We ran r2SCAN meta-GGA on Ag$_3$Ca$_6$Ge$_5$ (Cm) and found that its enthalpy of formation is -0.6 eV per atom. When C$_{14}$H$_{14}$N$_8$S$_4$ (P2$_1$/c) is calculated with r2SCAN+rVV10, the enthalpy of formation is 0.0 eV per atom. We ran r2SCAN meta-GGA on WV$_2$Ta$_3$ (Cmmm) and found that its enthalpy of formation is 0.0 eV per atom. When Rh$_5$TaTi$_2$ (Pbam) is calculated with r2SCAN meta-GGA, the enthalpy of formation is -0.7 eV per atom. When PuRbF$_4$ (Pnma) is calculated with r2SCAN+U, the enthalpy of formation is -3.8 eV per atom. When In$_2$Y$_6$BO (Fm$\bar{3}$m) is calculated with r2SCAN meta-GGA, the enthalpy of formation is -1.1 eV per atom. When tetragonal lanthanum oxyfluoride is calculated with r2SCAN meta-GGA, the enthalpy of formation is -4.2 eV per atom. In the lab, LaOF (R-3m) shows a formation enthalpy of -1211 kJ/mol (powder, 298 K, oxide melt drop solution calorimetry). When GaNi$_2$Ti$_2$ (P4$_2$/mnm) is calculated with r2SCAN meta-GGA, the enthalpy of formation is -0.5 eV per atom. We ran r2SCAN+rVV10 on Bi$_3$Gd$_5$ (P6$_3$/mcm) and found that its enthalpy of formation is -0.9 eV per atom. When GaCuSc (Pnma) is calculated with r2SCAN meta-GGA, the enthalpy of formation is -0.6 eV per atom. When U$_2$K$_5$O$_4$F$_9$ (C2/c) is calculated with r2SCAN meta-GGA, the enthalpy of formation is -3.3 eV per atom. When V$_2$MnSe$_4$S$_2$ (R3m) is calculated with r2SCAN+rVV10, the enthalpy of formation is -0.8 eV per atom. We ran r2SCAN meta-GGA on Pt$_2$CoTi (P4/mmm) and found that its enthalpy of formation is -0.8 eV per atom. When Sn$_3$Y$_8$Te$_4$Se (R$\bar{3}$m) is calculated with r2SCAN+rVV10, the enthalpy of formation is -1.4 eV per atom. When OsScGe$_2$ (Pbam) is calculated with r2SCAN meta-GGA, the enthalpy of formation is -0.6 eV per atom. We ran r2SCAN meta-GGA on Cu$_2$Y$_2$O$_5$ (C2/m) and found that its enthalpy of formation is -2.4 eV per atom. In experiments on Cu2Y2O5 (Pna21), the formation enthalpy is -2210 kJ/mol (powder, 298.15 K). We ran r2SCAN meta-GGA on UNiAl (P-62m) and found that its enthalpy of formation is -0.4 eV per atom. We ran r2SCAN meta-GGA on AlAu$_4$Ag$_4$ (I4/mmm) and found that its enthalpy of formation is -0.1 eV per atom. When SrPtAuBi2 (P21/m) is calculated with r2SCAN+rVV10, the enthalpy of formation is -0.6 eV per atom. When V$_5$Ta$_5$Ge$_6$ (Amm2) is calculated with r2SCAN meta-GGA, the enthalpy of formation is -0.4 eV per atom. When In$_3$Tl$_2$RbF$_{12}$ (R$\bar{3}$m) is calculated with r2SCAN meta-GGA, the enthalpy of formation is -2.7 eV per atom. We ran r2SCAN meta-GGA on Na4TcO5 (P-1) and found that its enthalpy of formation is -1.8 eV per atom. When In$_6$AgLa (Cmmm) is calculated with r2SCAN meta-GGA, the enthalpy of formation is -0.2 eV per atom. When VNiB (Cmcm) is calculated with r2SCAN meta-GGA, the enthalpy of formation is -0.6 eV per atom.